KZnF3 (potassium zinc fluoride) (space group P6_3/mmc) | GGA-PBEsol | mass per unit volume 3.88 g cm⁻³ [observed: KZnF3 (perovskite, Pm-3m): density = 4.02 g/cm³]
Rb2Sr2TiNb2O10 (space group Ccc2) | r²SCAN | area-weighted mean surface energy from the Wulff construction 0.34 J/m^2 | Wulff area ratio A_{hkl}/A_total for the dominant form 73 %
BaLa2Ir2H12Te (space group C2/m) | r²SCAN | shear modulus 34 GPa | tensile modulus 83 GPa
La3In2Al3O12 (space group Ia-3d) | HSE | calculated minimum direct energy gap 5.25 eV | calculated electronic band gap E_g with SOC included 5.24 eV
alpha-PtO2 (space group P-3m1), (0001) surface | r²SCAN | ionization potential 7.2 eV
tungsten aluminum boride W2AlB4 (space group Immm) | r²SCAN | mass per unit volume 10.98 g cm⁻³ | E_hull (compound itself excluded from the hull) 145 meV/atom | cohesion energy 6.51 eV per atom | DOS(E_F) 0.20 per eV per atom
BiCu2SbS4 (space group P2_1/m) | HSE | calculated minimum direct energy gap 1.62 eV
Sr6Cr2Ge3MoO18 (space group P-3m1) | r²SCAN | E_form -2.6 eV per atom
NiPt2 (space group R-3m) | r²SCAN | bulk elastic modulus 232 GPa
lutetium beryllium aluminum oxide LuBeAlO4 (space group Pnma) | HSE | calculated band gap E_g 6.6 eV
Gd2Si2O7 (space group Pnma) | HSE06, on the structure from r2SCAN, of the electrons alone, at long wavelengths | real part of the refractive index 1.754 | birefringence magnitude 0.015
Ge2Si (space group I4/mmm), (103)-oriented surface | r²SCAN | surface energy 1.1 J/m^2
Ca3MgSi4O12 (space group Ia-3) | r²SCAN | bulk elastic modulus 169 GPa
MgThN2 (space group Imma) | r²SCAN | E_form -1.4 eV per atom
BaCu3Ni3Mn(P2O7)4 (space group P2) | r2SCAN+U | highest magnetic moment on any atom 4.19 Bohr magnetons | saturation magnetization 0.00 T | FM stabilisation energy against the most favourable competing order -7.8 meV per magnetic atom
aluminum vanadium oxide Al3VO6 (space group R-3) | r2SCAN+U | shear modulus 119 GPa | tensile modulus 309 GPa
La-Ni-Ga compound LaNiGa7 (space group Cmcm) | r²SCAN | mass per unit volume 7.00 g cm⁻³ | E_hull (compound itself excluded from the hull) 49 meV/atom | cohesion energy 3.57 eV per atom | DOS(E_F) 0.20 per eV per atom
Ta8AsS (space group C2/m) | r²SCAN | magnetic moment 0.0 μB per atom
Zr2(CN2)N2 (space group P-3m1) | r²SCAN | shear modulus 32 GPa | tensile modulus 89 GPa
Pa-Cu-Au compound Pa2CuAu3 (space group Imm2), V_Cu⁰ defect | r²SCAN | change in net magnetic moment per vacancy 0.09 Bohr magnetons
K-Ca-Au compound KCa2Au4 (space group I4/mmm), (110)-oriented surface | GGA-PBEsol | E_vac − E_F 2.6 eV
scandium titanium tungsten carbide ScTi2W4C7 (space group R-3m) | r²SCAN | E_form -0.5 eV per atom
alpha-copper(II) nitrate | r2SCAN+U+rVV10 | shear modulus 13 GPa | tensile modulus 32 GPa
Ba13Ta16O48 (space group P-6m2), (10-10) surface | r²SCAN | surface energy 0.9 J/m^2
Sr3Ga2SnGe3O14 (space group P321) | G0W0 from r2SCAN (with r2SCAN's spin-orbit coupling added) | calculated smallest direct gap from G0W0 with spin-orbit coupling 5.35 eV | calculated G0W0+SOC direct–fundamental gap difference 0.14 eV
BaSc2Se4 (space group Pnma), neutral Se vacancy, Se-rich | r2SCAN+rVV10 | defect formation energy 4.0 eV
palladium boride Pd2B (space group Pnnm) | r²SCAN | mass per unit volume 9.75 g cm⁻³ | cohesion energy 5.07 eV per atom | DOS(E_F) 0.265 per eV per atom [observed: density = 9.93 g/cm³ (anti-CaCl2 type, calculated from lattice constants, X-ray)]
Nd5GaGe2O13 (space group P2_1/m) | r²SCAN | V/N 14 Å^3/atom
8H-silicon carbide | HSE | calculated minimum direct energy gap 3.86 eV | mass per unit volume 3.24 g cm⁻³ | E_hull (compound itself excluded from the hull) -276 meV/atom [observed: SiC (alpha, wurtzite, P63mc): density = 3.21 g/cm³ (300 K); SiC (cubic, F-43m): smallest direct gap = 6.0 eV (300 K)]
ZrSi (zirconium monosilicide) (space group Cmmm) | r²SCAN | mass per unit volume 5.20 g cm⁻³ | E_hull (compound itself excluded from the hull) 317 meV/atom | cohesion energy 5.84 eV per atom | DOS(E_F) 0.43 per eV per atom [observed: ZrSi (B27 orthorhombic, Pnma): density = 5.56 g/cm³]
barium aluminum germanide BaAl2Ge2 (space group Pnma) | r2SCAN+rVV10 | V/N 24 Å^3/atom [observed: volume = 23.98 Å³/atom (diffraction)]
L12 LaPb3, (110)-oriented surface | r²SCAN | E_vac − E_F 3.7 eV